TiVO4 [P21/m] was studied in PBEsol, where its cell parameter a equals 5.828 Å, its unit-cell parameter b equals 3.672 Å, its c lattice constant equals 8.947 Å, its mass per unit volume equals 2.825 g/cm^3, its average nearest-neighbor distance equals 1.789 Å and its lattice angle β of the conventional cell equals 91.50 °.

The (110) surface plane of Si2CGe [I-42d] (3.5 Å thick film) was studied in HSE03, where its calculated band gap equals 1.1 eV.

Within BLYP, Sb_Sn in Sr3Sn2O7 [Cmcm] (on 1 of 4 sublattice sites) is found to have a substitution energy of 1.2 eV.

The (11-20) surface of GaAlAsSb [P3m1] (8.4 Å film) was studied in PBE+D3(BJ), where its EA equals 3.7 eV.

The (100) surface of MnP-type WP [Pnma] (8.5 Å film) was studied in PET-MAD-S 1.6 (machine-learned potential), where its surface energy σ equals 2.5 J m⁻².

Within LDA, a sheet of ordered GeS0.5Se0.5 [Pmc21] (layer count 1) is found to have a calculated min. direct gap of 1.339 eV. In the lab, bulk GeS0.5Se0.5 (alloy, Pnma) shows a smallest direct gap of 1.38 eV (polarised absorption and photoreflectance).

Within HSE06@PBE, the (001) surface plane of AgAsO2 [C2] (18.9 Å thick film) is found to have a calculated band gap of 3.5 eV.

A neutral Li interstitial in Hf2Zr2SnS10 [P-3m1] (45-atom cell, from the pure elements) was studied in r2SCAN (remark: doubtful: it includes the strain energy of another functional's geometry), where its defect formation energy equals -1.5 eV.